formula, space group, case, functional, remark, result, measured
Cs2(S7O22)(SO3), #1, -, HSE06 hybrid DFT, -, theoretical minimum direct band gap 6.33 eV, -
LiYb6Cu22, #225, -, r2SCAN meta-GGA, -, crystallographic density Dx 9.22 g/cm^3; ΔE vs. competing phases 36 meV per atom; E_coh 3.57 eV/atom; electronic density of states at the Fermi level N(EF) 0.61 per eV per atom, -
B2TeO6, #2, -, r2SCAN+rVV10, -, average volume per atom 11 Å^3/atom, -
Heusler Pd2TiAl, Fm-3m, (211) surface, r2SCAN meta-GGA, -, E_vac − EF 4.0 eV, -
PdAlGe2Ir2Te3, #14, -, r2SCAN+rVV10, -, crystallographic density Dx 9.52 g/cm^3; ΔE vs. competing phases 60 meV per atom; E_coh 4.78 eV/atom, -
HfVSi2, #55, -, r2SCAN meta-GGA, -, theoretical band-gap energy 0.0 eV, -
MgRhSb, #216, (111) face, RPBE, -, adsorption energy of atomic hydrogen at the GGA-RPBE level -0.41 eV, -
CuV2O6 (copper metavanadate), #64, -, r2SCAN+rVV10, -, average volume per atom 11 Å^3/atom, -
Ba23Sr6CuO30, #1, -, PBE0, -, average volume per atom 20 Å^3/atom, -
Bi16Ge2Si10O47(O2), #1, -, "derived from HSE06, and from the study of self-trapping (r2SCAN, with the carrier's self-interaction removed), with any spin-orbit correction", -, theoretical separation of the self-trapped hole level from the CBM (any SOC correction included in the gap) 1.50 eV, -
Zr5As3O, #193, -, r2SCAN meta-GGA, -, ΔEf -1.5 eV/atom, -
NaYZn(SO4)3, #161, -, "PBEsol, at the ground state's structure", -, estimated energy separation from the Ce³⁺ 5d state to the conduction band minimum 0.42 eV, -
Hf3Bi2N2, #194, -, r2SCAN meta-GGA, -, magnetic moment per atom 0.0 μ_B/atom, -
Cs5Rb10Cu15SbO4(AsO4)9, Cm, -, r2SCAN meta-GGA, -, average volume per atom 18 Å^3/atom, -
Sr7Mg5Cd12As16, #8, element: Mg, "a learned potential, harmonic, on a structure that the potential relaxed and DFT didn't", -, "lowest Γ-point optical phonon frequency from a machine-learned potential (negative if imaginary) 20 cm⁻¹; highest Γ-point phonon frequency without LO-TO splitting (machine-learning potential) 279 cm⁻¹; lowest vibrational wavenumber among modes that double the unit cell (machine-learned force field, negative when imaginary) 20 cm⁻¹; most negative phonon frequency (MLIP, 0 if no imaginary modes) 0 cm⁻¹; MLIP maximum phonon frequency 284 cm⁻¹; first moment of the normalised phonon DOS from a machine-learned potential 135 cm⁻¹", -
Ba2Hf6N9, P-31m, (0001) surface, r2SCAN meta-GGA, -, E_vac − EF 2.6 eV, -
Cs2S2 (dicesium disulfide), #55, -, r2SCAN+rVV10, -, average volume per atom 34 Å^3/atom, Cs2S2 (Immm): volume = 43.97 Å³/atom (diffraction)
AcVO4, #14, -, HSE06 hybrid DFT, -, theoretical minimum direct band gap 5.38 eV; theoretical energy gap including spin-orbit interaction 5.28 eV, -
AgCuIn2Te2Se2, #5, -, r2SCAN+rVV10, -, ΔEf -0.4 eV/atom, -
Pb3Sb3O11, #201, -, r2SCAN meta-GGA, -, magnetic moment per atom 0.0 μ_B/atom, -
NaBrF4 (sodium tetrafluorobromate(III)), #82, -, "a learned potential, on a structure that the potential relaxed and DFT didn't", -, "volume after relaxation with a machine-learning interatomic potential instead of DFT 17.16 Å^3/atom; MLFF formation energy E_form of the MLFF-optimised structure without DFT re-optimisation -1.523 eV/atom; energy relative to competing phases from a machine-learning potential, on a geometry optimized with the potential but not with DFT 65 meV per atom", -
In4PbBi3, #140, -, r2SCAN+rVV10, -, ΔEf 0.0 eV/atom, -
La7O8Te2, #107, -, r2SCAN+D4, the magnetic order is undecided, magnetic moment per atom 0.0 μ_B/atom, -
AuVO4, #15, -, r2SCAN meta-GGA, -, bulk elastic modulus 23 GPa, -